C10H7BF2N2O2 (P-1): theory against experiment

### Volume
| source | value | notes |
|---|---|---|
| expt. | 10.22 Å³/atom | 123 K, diffraction |
| r²SCAN+rVV10 | 9.7 Å³/atom | calculated |